Computed values

Crystal	Space group	Case	lab value	Theory	Remark	Result
Cd2SeTe	R3m	-	-	PBEsol	-	volume 31.2 Å³/atom
HfAl₂CdO₆	P-3m1	+3% biaxial strain in the (0001) plane	-	r2SCAN	-	calculated smallest direct gap 2.338 eV
Li₆O₂ClI	P4/mmm	-	-	PBE	-	volume 13.1 Å³/atom
ordered WS₀.₅Se₁.₅	P2/m	-	-	HSE06@PBE	-	calculated band gap 1.24 eV
t-zirconium oxide	-	+3.6% biaxial strain in the (001) plane	unstrained ZrO2 (tetragonal, P42/nmc): highest zone-centre phonon = 648 cm⁻¹ (powder, Raman spectroscopy)	optB88-vdW	without LO-TO splitting	highest zone-center phonon frequency 608 cm-1
AlFeLa₂O₆	P4/mmm	-	-	r2SCAN	-	density of states within about 0.2 eV of the Fermi level 0.236 states/eV per atom; spin polarisation near the Fermi level -53.80 %; largest spin moment on one atom 2.186 μB
chalcopyrite CGSe	-	-	volume = 21.76 Å³/atom (293 K, diffraction)	PBE+D3(BJ)	-	volume 21.7 Å³/atom
ordered PtGe₀.₅Si₀.₅	Pmn2₁	-	-	PBE	-	calculated band gap 0.00 eV
Cu₂Pt	Fm-3m	-	-	PW91	-	volume 16.4 Å³/atom
Sn3Si2GeO12	P1	-	-	PBE+D3	doubtful: it includes the strain energy of another functional's geometry	formation energy -1.85 eV/atom
AgLi₅O₂S	P4/mmm	+0.75% uniaxial strain along [100]	-	MACE-MPA-0 (machine-learned potential)	-	energy relative to the unstrained cell 0.192 meV/atom; uniaxial stress, positive in tension 0.588 GPa
Al₂GaInSe₆	Cm	-	-	LDA	-	calculated band gap 1.23 eV
silicon(IV) oxide (SiO₂)	C2/c	-	SiO2 (P42/mnm): optical gap = 8.75 eV (single crystal, 290 K, optical absorption threshold)	GLLB-SC	-	calculated smallest direct gap 10.09 eV
AlLaSc₂O₆	R3	at 6 GPa	-	PBE	-	volume 11.8 Å³/atom
Ru4GeSi	P-6m2	-	-	PBE	-	net magnetic moment 0.28 μB/atom
Hf₂SSe₂Te	P3m1	P3m1 order with 10% unlike pairs	-	PBE	doubtful: it includes the strain energy of another functional's geometry	formation energy -1.31 eV/atom
Sc4AlInN6	C2/m	-	-	HSE06+D3(BJ)	-	calculated smallest direct gap 2.145 eV
ordered Si₀.₃₇₅Ge₀.₆₂₅	P-43m	+0.5% biaxial strain in the (001) plane	-	Tersoff (force field)	-	energy relative to the unstrained cell 0.516 meV/atom; mean in-plane stress, positive in tension 0.760 GPa
ordered SnS₀.₅Se₀.₅	R-3m	-	-	PET-MAD-S 1.6 (machine-learned potential)	-	volume 26.0 Å³/atom
ordered WS₁.₂₅Se₀.₇₅	Pm	Pm order with 54% unlike pairs	-	r2SCAN0	-	calculated smallest direct gap 2.647 eV
TaVO₄	P-4m2	-	-	PET-OMat-S (machine-learned potential)	-	lowest optical phonon at the zone centre (negative if imaginary) -51.44 cm⁻¹
lanthanum zirconium oxide (La₂Zr₂O₇)	Fd-3m	+0.5% uniaxial strain along [111]	-	PBEsol	-	mean electron effective mass 0.97 m_e
fluorite-type Ga₂Pt	Fm-3m	-	-	PBEsol	without LO-TO splitting	highest zone-center phonon frequency 162 cm-1
Er₂CH₂	I-4m2	-	-	PET-OMat-S (machine-learned potential)	without LO-TO splitting	highest zone-center phonon frequency 1489 cm-1